Simulation summary

r2SCAN gives cubic cadmium(II) selenide (F4̄3m, #216) a cell volume per atom of 28.8 Å³/atom. In the lab, CdSe (P63mc) shows a volume of 28.05 Å³/atom (diffraction).

GAM gives TaNb₃Co₄Si₄ (P4̄3m, #215) an electron effective mass m* of 0.23 m₀.

r²SCAN+D3(BJ) predicts that BAl3N2As2 (Cm) has a calculated Eg^dir of 0.328 eV.

PBEsol predicts that Ta₂W₃Nb₂ (R3̄m, #166) has a cell volume per atom of 16.6 Å³/atom.

HSE06 gives Ca₃Al (Pm3̄m, #221) an average Fermi velocity of 2.878 10⁵ m/s.

HISS predicts that CaCdGa₃ (F222, #22) has a cell volume per atom of 21.0 Å³/atom.

r2SCAN predicts that CdZn2S3 (Cc) has a lowest zone-center optical phonon frequency (negative if imaginary) of 54.77 cm⁻¹, an average high-frequency dielectric constant of 5.482 and a zero-frequency electronic refractive index (directional average) of 2.341.

HSE06 gives Ba₂SrO₃ (P3̄m1, #164) a calculated Eg^dir of 3.735 eV.

r2SCAN gives Rb₃NaI₈ (Cm, #8) (remark: doubtful) a mh* (harmonic average over directions) of 0.489 m₀.

HSEsol predicts that TaMnPt2 (Fmmm) has a net spin moment of 0.86 μ_B/atom.

MACE-MPA-0 (machine-learned potential) gives Ba4Mn4Sn3Ge (I4mm) (remark: not the ground state; without LO-TO splitting) a top zone-centre optical mode of 177 cm⁻¹.

MACE-MPA-0 (machine-learned potential) gives Ca₂PtGaO₆ (R3̄, #148) (16 GPa) a cell volume per atom of 10.8 Å³/atom.

PET-OMAD-S (machine-learned potential) predicts that SrLaAg₂P₂ (P3̄m1, #164) has a B0 of 68 GPa.

vdW-DF3-opt1 gives C₃BrN (P2₁/m, #11) (remark: doubtful: it relaxed to a cell whose proportions differ from the given one's by over 8%) a cell volume per atom of 17.6 Å³/atom.

PBEsol gives CuGeF₆ (P1̄, #2) (-1.5% isotropic strain within the (001) plane) a lowest zone-center optical phonon frequency (negative if imaginary) of 109.2 cm⁻¹.

PET-OMat-S (machine-learned potential) predicts that alpha-cobalt metal (P6₃/mmc, #194) has a lowest zone-center optical phonon frequency (negative if imaginary) of 154.1 cm⁻¹.

HSE06 gives BaCaIn₂N₂ (Imma, #74) (cell parameters taken from BaSrIn₂N₂) a calculated energy gap of 0.00 eV.

HISS predicts that TaW3Mo3Al (R3) (on the lattice of TaNb3Mo3Al) has a density of states within about 0.2 eV of the Fermi energy of 0.732 states/eV per atom.

LDA gives PtTe₅ (Cmmm, #65) (1.5 GPa) a cell volume per atom of 27.7 Å³/atom.

PBEsol gives Ir₂PdGa (P4/mmm, #123) (cell parameters taken from Ir₂NiGa) a lowest zone-center optical phonon frequency (negative if imaginary) of 39.26 cm⁻¹.

PBEsol gives Hf₆N₂O (P3̄1m, #162) (2.5 GPa) a lowest zone-center optical phonon frequency (negative if imaginary) of 99.89 cm⁻¹.

PET-OMat-S (machine-learned potential) predicts that ScRh₂Pt (P4/mmm, #123) (remark: without LO-TO splitting) has a top zone-centre optical mode of 235 cm⁻¹.

PET-OMAD-S (machine-learned potential) gives GaAlSb₂ (P4̄m2, #115) (remark: without LO-TO splitting) a top zone-centre optical mode of 323 cm⁻¹.

MACE-MPA-0 (machine-learned potential) predicts that Zr₃V₂NbN₆ (P3m1, #156) has a B0 of 241 GPa.

r²SCAN+D4 predicts that SrMg₂TeO₆ (R3̄, #148) (5 GPa) has a calculated energy gap of 4.18 eV.

r2SCAN gives GaBr2I (P63/mmc) a density ρ of 3.616 g cm⁻³, a mean NN distance of 2.828 angstrom, a cell length a of 4.682 angstrom, a lattice constant c of 17.24 angstrom and an average distance from the Ga site to its 6 nearest neighbors of 3.133 angstrom.

PET-OMat-S (machine-learned potential) gives Cd₂HgBeS₄ (R3m, #160) a polycrystalline shear modulus in the Voigt-Reuss-Hill approximation of 14.41 GPa, a modulus of elasticity (Hill average) of 39.85 GPa, a c11 of 67.00 GPa, a c12 of 49.07 GPa, a c13 of 42.14 GPa and a c33 of 116.9 GPa.

SevenNet-0 (machine-learned potential) predicts that ZrAuZn (Amm2, #38) has a cell volume per atom of 18.5 Å³/atom.

optPBE-vdW gives Mg₂NiPd (Fm3̄m, #225) a cell volume per atom of 15.3 Å³/atom.

BLYP gives NiAs-type SnCu (P6₃/mmc, #194) a cell volume per atom of 21.1 Å³/atom. Measurements on SnCu (P63/mmc) find a volume of 19.33 Å³/atom (diffraction).

SevenNet-0 (machine-learned potential) gives Ba₂GaAl₇ (P4̄m2, #115) an E_form of -0.29 eV/atom.

r2SCAN predicts that Hf₃ZrMo₂N₆ (P6̄m2, #187) has a density of states within about 0.4 eV of the Fermi energy of 0.498 states/eV per atom.